Calculated properties

crystal; space group; method; volume per atom [A^3/atom]; expt.
FePt3; P4/mmm; DFT (PBEsol); 14.3; FePt3 (Pm-3m): volume 14.42 Å³/atom (diffraction)